As measured, NiAl (Pm-3m) has a formation enthalpy of -117 kJ/mol, or -0.606 eV/atom. We ran RPBE on CsCl-type nickel monoaluminide (remark: doubtful: it includes the strain energy of another functional's geometry) and found that its formation energy is -0.62 eV per atom.
When a neutral W-on-Ti antisite (next to 4 Mo, 6 Si and 2 Ti) in Ti2WMoSi4 (Pmm2) (32-atom cell, from the pure elements) is calculated with PBEsol, the formation energy is 1.23 eV.
We ran r²SCAN on the (110) surface of TiTaGe2Si2 (F222) (4.2 Å film) and found that its work function is 4.49 eV.
Experimentally, Fe (bcc, Im-3m) has a mean surface energy of 2.1 J/m². We ran PET-OMat-S (machine-learned potential) on the (1 1 1) surface plane of bcc iron (6.4 Å film) and found that its surface energy is 2.78 J/m².
When the (1 1 0) surface plane of δ′-dititanium nitride (I41/amd) (7.3 Å film) is calculated with PBEsol, the surface energy is 3.01 J/m².
We ran HSE03 on SnGe (P3m1) and found that its calculated gap between filled and empty levels is 0.000 eV.
When InSe (phase not stated) is measured, the density is 5.55 g/cm³. When indium monoselenide (I4/mcm) is calculated with PBEsol, the lattice constant a is 7.926 Å, the lattice constant c is 6.730 Å, the density is 6.089 g/cm³, the mean distance to the nearest neighbour is 2.805 Å and the mean distance from In to its 4 nearest neighbours is 2.991 Å.
When the (11-20) surface of Sn2STe (R-3m) (8.5 Å film) is calculated with PW91 (remark: doubtful: it includes the strain energy of another functional's geometry), the surface energy is 0.15 J/m².
We ran PBEsol on K2NiF4-type rubidium tetrachlorocadmate and found that its formation energy is -1.66 eV per atom.
We ran PET-OMat-S (machine-learned potential) on the (0 1 0) surface plane of FeNiB2 (Pmn21) (15.6 Å film) and found that its surface energy is 2.10 J/m².
Measurements on SiO2 (P42/mnm) find an optical gap of 8.75 eV (single crystal, 290 K, optical absorption threshold). We ran HSE06@PBE on α-quartz silica (P3121) and found that its calculated smallest direct gap is 7.834 eV.
We ran LDA on the (11-20) surface plane of AlBN2 (P3m1) (8.6 Å film) and found that its electron affinity is 2.72 eV.
Experiment gives Te (P3121) a band gap of 0.33 eV (298 K). When trigonal tellurium (P3121) is calculated with HSE06, the calculated smallest direct gap is 0.629 eV.
We ran PBE+D3(BJ) on a 2D slab of HfSeTe (P-3m1) (1 layer) and found that its mean distance to the nearest neighbour is 2.740 Å, its height between the outermost atoms is 3.369 Å and its lattice constant a is 3.817 Å.
We ran PBE on Tl3TaS2Se2 (Fmm2) and found that its lattice constant a is 10.85 Å, its lattice constant b is 11.63 Å, its lattice constant c is 7.996 Å, its density is 6.691 g/cm³, its mean distance to the nearest neighbour is 2.649 Å and its mean distance from Ta to its 4 nearest neighbours is 2.354 Å.
When the (1 1 1) surface plane of antifluorite rubidium sulfide (4.5 Å film) is calculated with HSE06@PBE, the electron affinity is 1.11 eV.
We ran MACE-MPA-0 (machine-learned potential) on Ag at the Re position in Re2C (P63/mmc) (1 in 16) and found that its substitution energy is 2.67 eV.
We ran HSE06 on a sheet of BaSnF4 (P4/nmm) (2 layers) (remark: doubtful: the step to a band edge, which was taken from another method's bands, may not hold here) and found that its calculated smallest direct gap is 4.371 eV.
When the (0 0 1) surface plane of B1 lead telluride (12.9 Å film) is calculated with PBEsol, the surface energy is 0.23 J/m².
When the (10-11) surface plane of Fe4Co (R-3m) (8.3 Å film) is calculated with PBEsol (remark: doubtful), the mean distance to the nearest neighbour is 2.322 Å, the distance between the film's outermost nuclei is 7.575 Å and the shortest distance between two atoms is 2.283 Å.
When As at the Sb position in SrCuSb (P63/mmc) (1 in 8) is calculated with PBEsol (remark: doubtful), the substitution energy is -0.17 eV.
In the lab, C (Fd-3m) shows a volume of 5.67 Å³/atom (293 K, diffraction). When cubic diamond (carbon) is calculated with PBE, the volume is 5.7 Å³ per atom.
We ran PBEsol on a neutral Ge vacancy defect (site 3 of 5) in SiGe5N8 (Pm) (28-atom cell) and found that its mean outward shift of the defect site's first shell of neighbours is -0.030 Å and its largest shift of a host atom is 0.289 Å.
When a 2D slab of 2H-tantalum disulfide (3 layers) is calculated with LDA, the cleavage energy is 0.23 J/m².